Q: What does rev-vdW-DF2 give for tetragonal ClI2Rb (space group P4/mmm)?
A: The volume per atom is 46 Å³ per atom.

Task: estimate the r²SCAN+rVV10 result for tetragonal Cl5KMnRb2 (space group P4/mmm).
Answer: volume per atom 30 Å³ per atom

Q: What does DFT (r2SCAN) give for tetragonal O4SnW (space group I4_1/amd)?
A: The volume per atom is 17 Å³ per atom.
In experiments on O4SnW (Pnna), the volume is 13.65 Å³/atom (diffraction).

Task: estimate the r²SCAN+D4 result for NO3Cl (space group P21).
Answer: volume per atom 18 Å³ per atom

Task: estimate the hybrid DFT (HSE06) result for monoclinic BiMnO3 (space group C2/c).
Answer: volume per atom 13 Å³ per atom

Task: estimate the r²SCAN+rVV10 result for monoclinic ordered Hf0.5Zr0.5Se2 (space group P2/m).
Answer: volume per atom 25 Å³ per atom

Task: estimate the DFT (PBE) result for monoclinic H7Mg2O7P3 (space group C2).
Answer: volume per atom 16 Å³ per atom

Q: What does DFT (r2SCAN) give for tetragonal ordered Ba0.5Sr0.5VO3 (space group P4/mmm)?
A: The volume per atom is 12 Å³ per atom.

Q: What does DFT (r2SCAN) give for hexagonal Mn2Ni3Si (space group P6_3/mmc)?
A: The volume per atom is 12 Å³ per atom.

Q: What does HSEsol give for monoclinic Cs2S3TeZn3 (space group C2)?
A: The volume per atom is 27 Å³ per atom.

Task: estimate the r²SCAN+rVV10 result for orthorhombic Cd3MnTe4 (space group Pmm2).
Answer: volume per atom 34 Å³ per atom

Task: estimate the r²SCAN+U result for monoclinic Fe2O4Rb (space group C2/m).
Answer: volume per atom 15 Å³ per atom

Task: estimate the DFT (r2SCAN) result for monoclinic O2Ti (space group C2).
Answer: volume per atom 14 Å³ per atom
In the lab, O2Ti (P42/mnm) shows a volume of 10.40 Å³/atom (diffraction).

Task: estimate the DFT (PBE) result for TiNiCu (space group I4mm).
Answer: volume per atom 13 Å³ per atom

Task: estimate the DFT (r2SCAN) result for Sc2WNi2C5 (space group I4/mmm).
Answer: volume per atom 10 Å³ per atom

Q: What does DFT (r2SCAN) give for tetragonal Ge3Hf2Ta3Yb (space group P4/nmm)?
A: The volume per atom is 19 Å³ per atom.

Task: estimate the r²SCANh result for NaBi3O4Cl2 (space group Amm2).
Answer: volume per atom 18 Å³ per atom

Task: estimate the r²SCAN+rVV10 result for monoclinic ClP8 (space group C2/m).
Answer: volume per atom 21 Å³ per atom

Q: What does DFT (r2SCAN) give for CeSc3Al4 (space group R-3m)?
A: The volume per atom is 21 Å³ per atom.

Q: What does DFT (r2SCAN) give for orthorhombic MnN3Zr2 (space group Immm)?
A: The volume per atom is 11 Å³ per atom.

Task: estimate the DFT (r2SCAN) result for tetragonal I9In4Rb5 (space group P4).
Answer: volume per atom 54 Å³ per atom

Task: estimate the DFT (PBE) result for monoclinic Se3Zr (space group P2_1/m).
Answer: volume per atom 27 Å³ per atom
When it is measured, the volume is 23.89 Å³/atom (diffraction).

Task: estimate the r²SCAN+rVV10 result for monoclinic Bi2O4Sr (space group C2/m).
Answer: volume per atom 18 Å³ per atom

Q: What does DFT (r2SCAN) give for hexagonal Ni3Si2Ti (space group P6/mmm)?
A: The volume per atom is 12 Å³ per atom.